DFT results

A15 V3Au, (001) biaxial strain, ε = +1.2% by hybrid DFT (HSE06) → average volume per atom 14.3 Å³ per atom; vs measured: unstrained V3Au (Pm-3m): volume 15.57 Å³/atom (diffraction)
ordered PbS0.8Se0.2 [R-3m] by PET-OMAD-S (machine-learned potential) → average volume per atom 26.3 Å³ per atom